DFT results

## MnPd<sub>2</sub>F<sub>6</sub> (P312)
r2SCAN+U results
ΔE<sub>f</sub>: -1.91 eV/atom

## WBO<sub>4</sub> (I4<sub>1</sub>/amd)
DFT (r2SCAN) results
net magnetic moment μ: 0.00 Bohr magnetons per atom

## ReCl4 (Fdd2)
hybrid DFT (HSE06) results
calculated band gap: 2.12 eV

## Cs<sub>2</sub>AgScCl<sub>6</sub> (Fm-3m)
DFT (r2SCAN) results
crystal density: 3.65 g/cm³
energy above the convex hull of competing phases: -18 meV atom⁻¹
E<sub>coh</sub>: 3.71 eV/atom

## TaB<sub>4</sub> (C2/m)
DFT (r2SCAN) results
volume per atom: 8.2 Å^3/atom

## KAlF<sub>4</sub> (P4/mbm)
hybrid DFT (HSE06) results
calculated minimum direct energy gap: 9.69 eV

## PbPtF<sub>6</sub> (R-3)
hybrid DFT (HSE06) results
calculated band gap: 4.07 eV

## Ca3Mn4Sc2O11 (C2/m)
r2SCAN+U results
net magnetic moment μ: 0.00 Bohr magnetons per atom

## Ba2InNbO6 (Fm-3m)
hybrid DFT (HSE06) results
calculated minimum direct energy gap: 5.25 eV
crystal density: 6.76 g/cm³
energy above the convex hull of competing phases: -55 meV atom⁻¹

## Al<sub>3</sub>B<sub>2</sub>P<sub>3</sub>O<sub>12</sub>(PO<sub>4</sub>)<sub>2</sub> (I-4)
DFT (r2SCAN) results
ion-clamped dielectric constant (r²SCAN): 2.31

## KCdCl<sub>3</sub> (Pnma)
DFT (r2SCAN) results
ΔE<sub>f</sub>: -1.76 eV/atom
expt.: formation enthalpy -844.7 kJ/mol (298 K, quoted from Glushko's handbook)

## ZrCl<sub>4</sub> (P2/c)
r2SCAN+D4 results
net magnetic moment μ: 0.00 Bohr magnetons per atom

## EuGa<sub>2</sub> (P6<sub>3</sub>/mmc)
DFT (r2SCAN) results
maximum local magnetic moment: 6.78 Bohr magnetons
μ_0M_s: 1.23 T
magnitude of the spin polarization at the Fermi level: 72 %
energy of the lowest non-ferromagnetic order relative to the ferromagnetic state: 14 meV per magnetic atom

## Li<sub>2</sub>MnO<sub>2</sub> (Immm)
r2SCAN+rVV10 results
volume per atom: 9.7 Å^3/atom
expt.: Li2MnO2 (P-3m1): volume 9.38 Å³/atom (diffraction)

## VTcF<sub>6</sub> (R-3)
HSE06+D3 results
calculated band gap: 1.63 eV

## CsICl<sub>2</sub> (R-3m)
HSEsol results
net magnetic moment μ: 0.00 Bohr magnetons per atom

## Ag<sub>2</sub>Ga<sub>3</sub>Cl<sub>13</sub> (Cm)
r2SCAN+D4 results
volume per atom: 28.1 Å^3/atom

## Bi<sub>2</sub>O<sub>3</sub> (Fd-3m)
DFT (r2SCAN) results
crystal density: 8.54 g/cm³
energy above the convex hull of competing phases: 36 meV atom⁻¹
E<sub>coh</sub>: 3.86 eV/atom
expt.: Bi2O3 (P21/c): cohesive energy 1735.6 kJ/mol (298.15 K, enthalpy of atomisation at 298 K); Bi2O3 (α (bismite), P21/c): density 9.371 g/cm³ (298 K, X-ray density)

## K<sub>3</sub>Ag<sub>2</sub>CrTe<sub>3</sub> (P4/nmm)
DFT (r2SCAN) results
volume per atom: 30.2 Å^3/atom

## NaInTe2 (I-42d)
DFT (r2SCAN) results
net magnetic moment μ: 0.00 Bohr magnetons per atom

## Mn2Cu4GaAl (P4/mmm)
DFT (r2SCAN) results
maximum local magnetic moment: 3.78 Bohr magnetons
μ_0M_s: 0.87 T
magnitude of the spin polarization at the Fermi level: 6 %
energy of the lowest non-ferromagnetic order relative to the ferromagnetic state: 73 meV per magnetic atom

## zinc-blende InP (F-43m)
DFT (r2SCAN) results
net magnetic moment μ: 0.00 Bohr magnetons per atom

## Li<sub>5</sub>Pt<sub>2</sub> (R-3m)
DFT (r2SCAN) results
net magnetic moment μ: 0.00 Bohr magnetons per atom

## YCo<sub>2</sub>Ga<sub>3</sub> (P6/mmm)
DFT (r2SCAN) results
maximum local magnetic moment: 0.92 Bohr magnetons
μ_0M_s: 0.00 T
magnitude of the spin polarization at the Fermi level: 0.0 %
energy of the lowest non-ferromagnetic order relative to the ferromagnetic state: -14 meV per magnetic atom

## NaMnAs (P4/nmm)
hybrid DFT (HSE06) results
calculated minimum direct energy gap: 1.72 eV
crystal density: 3.96 g/cm³
expt.: density 4.09 g/cm³ (Cu2Sb type, measured density)

## ordered Cs<sub>0.5</sub>Rb<sub>0.5</sub>AuI<sub>3</sub> (Cm)
HSEsol results
calculated band gap: 1.26 eV

## Sr<sub>3</sub>NiRu<sub>2</sub>O<sub>9</sub> (C2/c)
DFT (r2SCAN) results
maximum local magnetic moment: 1.68 Bohr magnetons
μ_0M_s: 0.00 T
energy of the lowest non-ferromagnetic order relative to the ferromagnetic state: -49 meV per magnetic atom

## NaNbO<sub>2</sub>F<sub>2</sub> (P2<sub>1</sub>/c)
DFT (r2SCAN) results
net magnetic moment μ: 0.00 Bohr magnetons per atom

## Y<sub>3</sub>BiO<sub>4</sub>Br<sub>4</sub> (P4mm)
r2SCAN+rVV10 results
ΔE<sub>f</sub>: -2.77 eV/atom

## CaFe<sub>2</sub>O<sub>4</sub> (Cmcm)
PBEsol+DMFT at 600 K, paramagnetic results
largest single-axis instantaneous local moment from dynamical mean-field theory: 4.74 Bohr magnetons
largest long-lived local moment of the paramagnet along a single axis from dynamical mean-field theory: 4.7 Bohr magnetons
DMFT band gap in the paramagnetic phase: 3.6 eV
expt.: CaFe2O4 (Pnma): band gap 1.9 eV (p-type)

## Ca<sub>2</sub>Mn<sub>5</sub>Al<sub>3</sub> (I4/mmm)
DFT (r2SCAN) results
remark: the magnetic order is undecided
net magnetic moment μ: 1.17 Bohr magnetons per atom

## CeZn<sub>3</sub>Al<sub>6</sub> (P-6m2)
DFT (r2SCAN) results
maximum local magnetic moment: 0.90 Bohr magnetons
μ_0M_s: 0.06 T
magnitude of the spin polarization at the Fermi level: 31 %